Simulation summary

DFT (PBE) run on ordered W0.5Mo0.5SeS in P-6m2, Ta-on-W substitution, 1 in every 4 substituted finished: theoretical largest energy gap near the Fermi level = 0.694 eV, theoretical HOMO-LUMO gap = 0.000 eV; vs experimental value: W0.5Mo0.5SeS (alloy, P63/mmc): optical gap = 1.74 eV (nanostructure, UV-Vis absorbance)